Simulation summary

Zn2SSe (space group R3m), (11-20) surface, 5.8 Å film by GGA-PBE → ionization potential 5.78 eV
BaAg₂S₂ (112̄0) surface (space group No. 164), t_film = 8.8 Å by HSE06@PBE → theoretical band gap 2.08 eV
ordered GeTe₀.₂₅S₀.₇₅, isolated sheet by SCAN (remark: doubtful: it includes the strain energy of another functional's geometry) → formation energy -0.12 eV per atom
Ge2SSe (space group Pmc21), sheet, 2 layers by HSE06@PBE → theoretical band gap 1.68 eV [experiment: bulk Ge2SSe (alloy, Pnma): band gap 1.38 eV (polarised absorption and photoreflectance)]
MgZn₂Se₃ (112̄0) surface (space group No. 156), t_film = 6.1 Å by SevenNet-l3i5 (machine-learned potential) → surface energy 0.42 J/m²
Au, (001) film, about 12 Å thick, with In for the outermost Au by LDA (VWN) → density of states within about 0.2 eV of the Fermi level 0.443 states/eV per atom
RhCo₂ (101̄0) surface (space group No. 164), t_film = 11.3 Å by GGA-PBE → density of states within about 0.2 eV of the Fermi level 1.299 states/eV per atom, spin polarisation near the Fermi level -50.44 %, largest spin moment on one atom 1.932 μB
Y₄P₂SeS₂ (space group No. 111) by PET-MAD-S 1.6 (machine-learned potential) → bulk modulus 51 GPa